{"formula": "F2NpO2", "sg": "R-3m", "case": "+1% uniaxial strain parallel to [11-20]", "xc": "HISS", "calculated band gap [eV]": 5.41}
{"formula": "Mo2O8TaW", "sg": "P2/m", "case": "strained +3.38% in shear between [100] and [001]", "xc": "PBEsol+DMFT", "calculated band gap [eV]": 0.00}
{"formula": "MoO3-II", "case": "-1.5% uniaxial strain parallel to [100]", "xc": "M08-SO", "calculated band gap [eV]": 6.01, "measured": "unstrained MoO3 (Pnma): band gap = 2.8 eV (powder, diffuse reflectance)"}
{"formula": "HgMg3S6Zn2", "sg": "P1", "case": "Cm site ordering, fraction of unlike pairs = 33%", "xc": "evGW@r²SCAN", "calculated band gap [eV]": 3.49}
{"formula": "SiGe7", "sg": "P-4m2", "case": "at 4.5 GPa", "xc": "B3PW91", "calculated band gap [eV]": 1.31}
{"formula": "C2H5N11O2", "sg": "P-1", "xc": "HSE06+D3", "calculated band gap [eV]": 3.32}
{"formula": "MoReS8TaZr", "sg": "Pmm2", "xc": "DFT-PBEsol", "calculated band gap [eV]": 0.00}
{"formula": "Au2Ta3", "sg": "I4/mmm", "xc": "DFT-PBEsol", "calculated band gap [eV]": 0.00}
{"formula": "HfS8W2", "sg": "P-3m1", "xc": "HSE06+D3(BJ)", "calculated band gap [eV]": 1.42}
{"formula": "PdPtRhZr", "sg": "Pmmm", "xc": "r²SCAN+SOC", "calculated band gap [eV]": 0.00}
{"formula": "In7Te10", "sg": "R32", "xc": "r²SCANh", "calculated band gap [eV]": 1.88}
{"formula": "As2La2Pd", "sg": "P63/mmc", "case": "under 1.5 GPa pressure", "xc": "DFT-PBEsol", "calculated band gap [eV]": 0.00}